Ba1 I2 Lu1 P1 in P-6m2, no. 187, under 6 GPa pressure by r2SCAN+rVV10 → hole mass (harmonic mean over directions) 0.243 m_e
Cr1 Fe1 Si2 in P21, no. 4, +1.5% [100] uniaxial strain by rSCAN → calculated band gap 0.00 eV
Bi1 Fe1 La2 O6 in P-6m2, no. 187 by DFT-PBE → volume 16.3 Å³ per atom
NaCl-type caesium fluoride, under biaxial strain of +2% in the (001) plane by MACE-MPA-0 (machine-learned potential) → volume 29.0 Å³ per atom; vs observed: unstrained CsF (Fm-3m): volume 27.11 Å³/atom (diffraction)
B3 Ga4 P7 in Cm, no. 8, -1.5% [001] uniaxial strain by PET-OMAD-S (machine-learned potential) → energy relative to the unstrained cell 2.320 meV/atom, uniaxial stress, positive in tension -3.068 GPa
AgCu5Sb2 in Amm2 by RPBE → calculated band gap 0.00 eV
BiSbSeTe2, sheet by rSCAN (remark: doubtful) → ionization energy 5.51 eV
Hf8 O13 in R-3, no. 148 by DFT-PBE → formation energy -3.12 eV per atom
TiTaAl4 in Imma, +1.6% biaxial strain in the (100) plane by DFT-PBEsol → volume 16.0 Å³ per atom
Al3 Ga3 In2 N8 in Pm, no. 6 by PET-OMat-S (machine-learned potential) → bulk modulus 159 GPa
O6 Re1 W1 in P4/mmm, no. 123, under 5 GPa pressure by DFT-PBE → calculated band gap 0.00 eV
Cd1 Pb1 S2 in R3m, no. 160, keeping the PbCdSe2 lattice by DFT-PBE → calculated smallest direct gap 1.532 eV
C2 Cu1 N2 Se2 in P-1, no. 2, keeping the CuC2N2S2 lattice by PBE+D3(BJ) → density of states within about 0.2 eV of the Fermi level 0.289 states/eV per atom, spin polarisation near the Fermi level -25.53 %, largest spin moment on one atom 0.375 μB
C1 Hg1 Ru3 in Pm-3m, no. 221, -3% [110] uniaxial strain by DFT (r2SCAN) → density of states within about 0.2 eV of the Fermi level 0.635 states/eV per atom
zinc-blende tin monocarbide by r2SCAN+SOC → calculated smallest direct gap 0.864 eV
Ta2O5 in Cmmm, -3% uniaxial strain along [100] by DFT (r2SCAN) (remark: doubtful) → hole mass (harmonic mean over directions) 2.255 m_e
nickel monogermanide (NiGe) in Pm-3m, no. 221 by PBE+SOC → density of states within about 0.2 eV of the Fermi level 0.531 states/eV per atom, mean Fermi velocity 6.235 10⁵ m/s
Ag1 O6 Ti1 V2 in Cm, no. 8 by DFT-PBEsol → magnetic moment 0.30 μB per atom
rock-salt zirconium(III) nitride in Fm-3m, no. 225, under biaxial strain of -1.5% in the (001) plane by MACE-MPA-0 (machine-learned potential) → lowest optical phonon at the zone centre (negative if imaginary) 407.6 cm⁻¹
Hf1 Se4 V1 in Pc, no. 7 by DFT-PBEsol → density of states within about 0.4 eV of the Fermi level 0.441 states/eV per atom, spin polarisation near the Fermi level 70.08 %, largest spin moment on one atom 1.316 μB
ZnSc2S4, sheet by DFT (LDA) (remark: doubtful) → work function 7.03 eV
TiPtS4 in P2/m, at 6 GPa by TPSS (remark: doubtful: the gap is so narrow that the bands may be crossed or inverted) → calculated smallest direct gap 0.131 eV
hexagonal YAlO3 in P63/mmc by HSE06@PBE → calculated smallest direct gap 5.742 eV
Pb1 S1 Sn1 Te1 in Pmmn, no. 59, +1.2% [001] uniaxial strain by DFT-PBE → lowest optical phonon at the zone centre (negative if imaginary) -55.00 cm⁻¹
fluorite-type tin(IV) oxide by hybrid DFT (HSE06) → calculated smallest direct gap 3.089 eV; vs observed: SnO2 (rutile, P42/mnm): band gap 3.5 eV
tantalum(IV) selenide (TaSe2), 2D sheet by DFT-PBE → work function 4.54 eV
Fe3 Mn2 Ni4 Pd1 in P4mm, no. 99 by SevenNet-0 (machine-learned potential) → shear modulus (Hill average) 56.41 GPa, Young's modulus (Hill average) 148.4 GPa, elastic constant C11 192.6 GPa, elastic constant C12 61.40 GPa, elastic constant C13 126.3 GPa, elastic constant C33 255.0 GPa
Al4 S1 Se3 in P3m1, no. 156 by PET-MAD-S 1.6+D3(BJ) (machine-learned potential) → elastic constant C44 7.87 GPa, Poisson's ratio (Hill average) 0.260
CsCl-type ruthenium monoaluminide, under biaxial strain of +2.4% in the (001) plane by DFT (r2SCAN) → volume 13.6 Å³ per atom; vs observed: unstrained RuAl (Pm-3m): volume 13.39 Å³/atom (diffraction)
greenockite (cadmium monosulfide), keeping the HgS lattice by DFT (r2SCAN) → hole mass (harmonic mean over directions) 0.417 m_e; vs observed: unstrained CdS (wurtzite, P63mc): hole mass 0.8 m_e
O6 Pb1 Sr2 Zr1 in P4/mmm, no. 123 by DFT-PBEsol → formation energy -2.53 eV per atom
O3 Pb1 Ta1 in Pm-3m, no. 221 by optB88-vdW → formation energy -2.46 eV per atom